Calculated properties

Within an optimally tuned hybrid, TiS3 (P21/m) (on the r2SCAN+rVV10 structure) is found to have a calculated band gap of 1.03 eV. In the lab, it shows a band gap of 1.07 eV (optical absorption). Within HSE06, monoclinic Cu2GeS3 (Cc) is found to have a calculated band gap of 1.35 eV. Experiment gives it a band gap of 1.59 eV (exciton photoluminescence). Pb$_{2}$Nb$_{2}$O$_{3}$(SeO$_{3}$)$_{4}$ (C2/c, no. 15) (structure relaxed at the r²SCAN level) was studied in DD-RSH-CAM with spin-orbit coupling, where its calculated band gap equals 4.90 eV. In experiments on Pb2Nb2O3(SeO3)4 (monoclinic), the band gap is 3.15 eV. Within PBE0, BaGa$_{2}$Ge$_{2}$O$_{8}$ (P2$_{1}$/c, no. 14) is found to have a calculated band gap of 6.07 eV. Gd$_{4}$GaSbS$_{9}$ (Aea2, no. 41) was studied in HSE06+D3, where its calculated band gap equals 3.16 eV. Experiment gives Gd4GaSbS9 (Aea2) a band gap of 2.41 eV (orthorhombic). calcium hexaboride (Pm$\bar{3}$m, no. 221) was studied in LDA, where its calculated band gap equals 0.00 eV. In experiments on CaB6 (Pm-3m), the band gap is 1.15 eV (cubic hexaboride, single crystal, ARPES combined with RIXS and x-ray absorption). Within HSE06+D3, ytterbium hexaboride (Pm$\bar{3}$m, no. 221) is found to have a calculated band gap of 0.00 eV. When YbB6 (Pm-3m) is measured, the band gap is 0.32 eV (cubic hexaboride (CsCl-type arrangement), single crystal, 30 K, ARPES with K-dosing and non-parabolic dispersion fits). Within rev-vdW-DF2, orthorhombic bixbyite manganese(III) oxide is found to have a calculated band gap of 0.00 eV. Experiment gives Mn2O3 (ζ, perovskite, P-1) a band gap of 0.45 eV (direct).